According to GGA-PBEsol, SrPbTi₂O₆ (P4/mmm, No. 123) has a calculated energy band gap of 1.88 eV. When Pb0.5Sr0.5TiO3 (alloy) is measured, the optical gap is 3.55 eV (film). At the GGA-PBE level, ordered PbS₀.₅Se₀.₅ (R3̄m, No. 166) (under biaxial strain of +4.5% in the (0001) plane) (remark: doubtful: the gap is so narrow that the bands may be crossed or inverted) shows a calculated energy band gap of 0.12 eV. In experiments on unstrained PbS0.5Se0.5 (alloy, Fm-3m), the band gap is 0.33 eV (300 K). According to GGA-PBEsol, TiNiGe (Pnma, No. 62) (at 9 gigapascals) has a calculated energy band gap of 0.00 eV. According to HSE, monoclinic tricobalt tetraselenide has a calculated energy band gap of 0.00 eV. At the LDA level, YGaAl₂N₄ (P4̄2m, No. 111) (using the InGaAl₂N₄ cell parameters) shows a calculated energy band gap of 2.25 eV. At the HSE level, CdZn₂S₂Se (I4̄m2, No. 119) (under uniaxial strain of +2% in the [100] direction) shows a calculated energy band gap of 2.44 eV. According to GGA-PBEsol, Sc2AlN3 (P-3m1) (on the lattice of Sc2GaN3) has a calculated energy band gap of 0.33 eV. According to HSE06@PBE, Li₇TaO₆ (R3, No. 146) (under biaxial strain of +0.5% in the (0001) plane) has a calculated energy band gap of 6.29 eV.